Simulation summary

Experimentally, MnGa2Se4 (I-4) has an ordered moment of 4.8 μB (for Mn, neutron powder diffraction at 4.2 and 3 K). Calculations on MnGa2Se4 (space group I-4) with GGA-PBEsol yield a largest spin moment on one atom of 4.185 μB.